* ζ′-SnAu5, +1.5% biaxial strain parallel to (0001), zero out-of-plane strain: r2SCAN density of states within about 0.2 eV of the Fermi energy 0.281 states/eV per atom
* trigonal Al3Pt2 (space group P-3m1, no. 164): PBE density of states within about 0.2 eV of the Fermi energy 0.173 states/eV per atom
* ThOs2Ge2 (space group I4/mmm): SevenNet-0 (machine-learned potential) C44 15.25 GPa, Poisson's ratio (Voigt–Reuss–Hill average) 0.423, polycrystalline longitudinal sound velocity 3.626 km/s, vt (polycrystal) 1.324 km/s, Debye temperature from elastic constants 168.8 K
* 8H-ZnS (space group P63mc): r2SCAN (remark: without LO-TO splitting) maximum zone-center phonon frequency (no LO-TO splitting) 342 cm^-1 [lab value: ZnS (F-43m): highest zone-centre phonon 277 cm⁻¹ (Raman scattering at room temperature)]